Compound	Symmetry	Case	measured	Functional	Remark	Result
Mn3Sn	No. 223	fixed V3Sn cell	unstrained Mn3Sn (P63/mmc): ordered moment 2.54 μB (single crystal, for Mn, single-crystal neutron diffraction at 300 K)	WC	-	density of states N(E) averaged over approximately EF ± 0.2 eV 1.311 states/eV per atom; spin polarisation of the electronic states near the Fermi level -34.69 %; highest spin moment of any atom 3.211 Bohr magnetons
AgGaCl3Br	No. 1	-	-	DFT-PBEsol	-	shear modulus (VRH average) 3.07 GPa; Hill Young's modulus EH 7.91 GPa; Poisson's ratio (Hill) 0.287; polycrystalline longitudinal elastic wave velocity vl 1.730 km s⁻¹; isotropic aggregate VS 0.945 km s⁻¹
V2Pt2S6TeSe	No. 1	in the ferromagnetic phase	-	rMS-RPBEl	-	magnetization M 0.17 μB/atom
MgTiIrAl	No. 216	-	-	DFT-HSE06	-	bulk modulus B 167 GPa
La4Ga3FeO12	No. 2	-	-	DFT (LDA)	-	magnetization M 0.25 μB/atom
Au3AgIn5	I-4m2	-	-	DFT-PBEsol	-	density of states N(E) averaged over approximately EF ± 0.2 eV 0.334 states/eV per atom
1T-titanium diselenide	-	-0.75% strain applied along the [1-100] axis	-	HSE06+D3(BJ)	-	density of states N(E) averaged over approximately EF ± 0.2 eV 0.097 states/eV per atom
LuBiO4	P21/c	-	-	DFT-PBEsol	doubtful	ε∞ (isotropic average) 6.915; mean long-wavelength refractive index 2.630
alpha-ThSi2-type strontium disilicide	-	-	-	PET-OMat-S (machine-learned potential)	without LO-TO splitting	highest Γ-point phonon frequency 416 cm⁻¹
VPtS2Te2	No. 10	-	-	r2SCAN+D3(BJ)	-	magnetization M 0.28 μB/atom
NaTiSe4	No. 14	(010) in-plane biaxial strain of +2%	-	DFT (LDA)	-	theoretical E_gap 0.79 eV
HfFeAl5	No. 123	-	-	DFT-HSE06	doubtful: it includes the strain energy of another functional's geometry	heat of formation -0.23 eV/atom
SrAu5Zn	No. 119	-	-	vdW-DF-cx	doubtful: it includes the strain energy of another functional's geometry	heat of formation -0.43 eV/atom
Ba6Ni5O15	R32	-	-	DFT-r2SCAN	-	theoretical E_gap 0.74 eV
BaOsGeO6	No. 163	-	-	MACE-MPA-0 (machine-learned potential)	-	bulk modulus B 86 GPa
NiB4	No. 166	+1.6% equibiaxial strain in (0001), other strain components zero	-	DFT-HSE06	-	density of states N(E) averaged over approximately EF ± 0.2 eV 0.107 states/eV per atom; energy relative to the unstrained structure 6.211 meV per atom; avg. in-plane stress (+ = tension) 8.360 GPa
Mn2Pt3Ni2	No. 160	-	-	PBEsol+DMFT	-	long-time d-shell moment in the paramagnet (maximum over sites) 3.635 Bohr magnetons; largest unscreened (instantaneous) d-shell local moment 3.781 Bohr magnetons
germanium diselenide	No. 122	+2.4% equibiaxial strain in (001), other strain components zero	unstrained GeSe2 (P21/c): band gap 2.5 eV (crystalline)	LAK	-	theoretical lowest direct band-gap energy E_dir 2.279 eV
La2Co4SiGeN2	No. 38	in the ferromagnetic phase	-	BEEF-vdW	-	theoretical E_gap 0.00 eV
CuCdGe2As4	No. 82	(001) in-plane biaxial strain of +2.4%	-	r2SCAN+D3(BJ)	doubtful: the average over energy may be far from the value at the Fermi level itself, and can even change the other way	density of states N(E) averaged over approximately EF ± 0.2 eV 0.475 states/eV per atom
C10Br8N2	P21/c	at 3 GPa	-	HSE06+D3(BJ)	doubtful	hole effective mass (harmonic mean over directions) 1.987 mₑ
Ge3SSe3Te2	No. 156	(0001) in-plane biaxial strain of -1.2%	-	r2SCAN+rVV10	-	density of states N(E) averaged over approximately EF ± 0.2 eV 0.485 states/eV per atom
La4PTe2O	No. 10	-	-	MACE-MPA-0 (machine-learned potential)	without LO-TO splitting	highest Γ-point phonon frequency 263 cm⁻¹
carbon dioxide	No. 62	3 GPa	-	r2SCAN+D4	-	theoretical E_gap 7.43 eV
Ni5PdIn2	I4/mmm	-	-	DFT-PBEsol	-	heat of formation -0.10 eV/atom
LiNaAl2Se4	No. 121	fixed LiAgAl2Se4 cell	-	TASK	-	conduction-band effective mass 0.32 mₑ
ScIn3S6	No. 148	(10-10) in-plane biaxial strain of +1%	-	DFT-r2SCAN	-	strain perpendicular to the (10-10) plane -0.936 %
Hg2Mg2S3Te	P4mm	on the lattice of Hg2Cd2S3Te	-	DFT-HSE06	-	theoretical E_gap 0.00 eV
NbPt6Zn	No. 65	-	-	DFT-r2SCAN	-	heat of formation -0.59 eV/atom
Sc2FeZn4Ge2	I4/mmm	on the lattice of Sc2FeAl4Ge2	-	DFT (LDA)	-	theoretical E_gap 0.00 eV
MAX-phase Ti2GaN	-	-	-	DFT-r2SCAN	-	volume 12.9 Å³ per atom
Hf4NbS8Te2	No. 156	uniaxial [11-20] strain of +2%, laterally clamped	-	PBEsol+DMFT	-	long-time d-shell moment in the paramagnet (maximum over sites) 0.314 Bohr magnetons; largest unscreened (instantaneous) d-shell local moment 1.755 Bohr magnetons; quasiparticle mass enhancement 1/Z 1.182